[GGA-PBE] SrHfNi2Ga2 (space group Imm2), at 0.5 GPa (remark: doubtful): lattice constant a = 3.800 Å, lattice constant b = 8.155 Å, mean distance from the Hf site to its 8 nearest neighbours = 2.742 Å
[LDA] ordered LiGaSe1.5Te0.5 (space group P3m1) (remark: doubtful: it includes the strain energy of another functional's geometry): formation energy = -0.5 eV per atom
[WC] ordered MgS0.5Se0.5 (space group P4/mmm), +0.75% strain applied along the [110] axis: hole mass (harmonic mean over directions) = 0.409 m_e
[HSE06] ordered PbGe0.5Si0.5O4 (space group Pm) (remark: doubtful: the step to a band edge, which was taken from another method's bands, may not hold here): theoretical band gap = 1.2 eV
[rSCAN] Al2NP (space group P3m1) (remark: doubtful: the gap is so narrow that the bands may be crossed or inverted): theoretical smallest direct gap = 0.020 eV
[LDA] NbReS2Se2 (space group Cm): theoretical band gap = 0.4 eV
[BLYP] CoPtAl2 (space group P4/mmm), on the lattice of CoNiAl2: magnetic moment = 0.2 μB per atom
[MACE-MPA-0 (machine-learned potential)] rhombohedral Sb (space group R-3m): bulk modulus = 37 GPa; vs measured: bulk modulus 38.3 GPa (298 K)
[r²SCAN] LiBaAs (space group P-6m2), +1.2% (0001) biaxial strain (remark: doubtful; without LO-TO splitting): highest zone-center phonon = 404 cm⁻¹
[GGA-PBE] Sc2CoIrO6 (space group C2/m): formation energy = -2.0 eV per atom
[GGA-PBE] ordered Sn1.5Ge1.5As4 (space group R3): volume = 26 Å³ per atom
[GGA-PBEsol] ordered Mg0.5Zn0.5O (space group Cm), 12 GPa: volume = 11 Å³ per atom
[r2SCAN+SOC] Cs2SnI6 (space group Fm-3m) (remark: without LO-TO splitting): highest zone-center phonon = 155 cm⁻¹
[rev-vdW-DF2] Pb5Ge3O8 (space group Cm), -1% (010) biaxial strain: lattice constant a = 4.941 Å, lattice constant b = 4.896 Å, lattice constant c = 23.09 Å, density = 8.216 g/cm³, mean distance to the nearest neighbour = 2.108 Å, shortest distance from Ge to its first shell of neighbours = 1.894 Å
[GGA-PBEsol] Ba2FeNbO6 (space group P4/mmm), P4/mmm order with 67% unlike pairs: lattice constant a = 4.046 Å, lattice constant c = 8.027 Å, density = 6.563 g/cm³, mean distance to the nearest neighbour = 2.161 Å
[LDA] cubic ZnS, +0.5% (111) biaxial strain: volume = 19 Å³ per atom; vs measured: unstrained ZnS (F-43m): volume 19.84 Å³/atom (diffraction)